{"formula": "AlAs2In2P", "sg": "#119", "xc": "PBEsol", "volume [Å3/atom]": 25}
{"formula": "β-cristobalite O2Si", "sg": "#122", "case": "pressurized to 2 GPa", "xc": "PBEsol", "volume [Å3/atom]": 14, "experimental value": "O2Si (P3221) at ambient pressure: volume 12.57 Å³/atom (diffraction)"}
{"formula": "AlSb", "xc": "PBEsol", "volume [Å3/atom]": 29, "experimental value": "volume 28.86 Å³/atom (diffraction)"}
{"formula": "C4NbTaV2", "sg": "#123", "xc": "PBE", "volume [Å3/atom]": 10}
{"formula": "rock salt CHf", "xc": "r2SCAN", "volume [Å3/atom]": 12}
{"formula": "calcite CaCO3", "sg": "R-3c", "case": "at 5 GPa", "xc": "PET-OMat-S (machine-learned potential)", "volume [Å3/atom]": 12, "experimental value": "CaCO3 (R-3c) at ambient pressure: volume 12.27 Å³/atom (diffraction)"}
{"formula": "ordered Cd0.5Zn0.5O", "sg": "#115", "xc": "PBEsol", "volume [Å3/atom]": 14}
{"formula": "ordered K2Te0.25Se0.75", "sg": "#221", "xc": "PET-OMAD-S (machine-learned potential)", "volume [Å3/atom]": 38}
{"formula": "Au", "case": "+1.5% biaxial strain parallel to (110)", "xc": "BLYP", "volume [Å3/atom]": 20, "experimental value": "unstrained Au (Fm-3m): volume 16.88 Å³/atom (293 K, diffraction)"}
{"formula": "AgCuSn2", "sg": "#164", "xc": "WC", "volume [Å3/atom]": 20}
{"formula": "TiP-type AsZr", "case": "+2% biaxial strain parallel to (0001)", "xc": "WC", "volume [Å3/atom]": 20, "experimental value": "unstrained AsZr (P63/mmc): volume 20.16 Å³/atom (diffraction)"}
{"formula": "GaAlBAs3", "sg": "P3m1", "case": "+3% biaxial strain in the (11-20) plane", "xc": "PBEsol", "volume [Å3/atom]": 21}